Formula; Case; Functional; Volume [Å³ per atom]; observed
rock-salt ZnO; ε_[001] = +0.75%, uniaxial; PET-MAD-S 1.6 (machine-learned potential); 10; unstrained ZnO (P63mc): volume 11.90 Å³/atom (298 K, diffraction)